{"compound": "tetragonal CdZnBa4", "space_group": "No. 129", "method": "r²SCAN", "density of states N(E) averaged over approximately EF ± 0.4 eV [states/eV per atom]": 0.907}
{"compound": "tetragonal NiO", "space_group": "No. 87", "system": "in the unit cell of ZnO", "method": "PBEsol", "density of states N(E) averaged over approximately EF ± 0.2 eV [states/eV per atom]": 0.968, "spin polarization near the Fermi level [%]": -59.93, "maximum site-projected spin moment [μB]": 1.494, "observed": "unstrained NiO (rocksalt (cubic), antiferromagnetic, Fm-3m): ordered moment 1.77 μB (for Ni)"}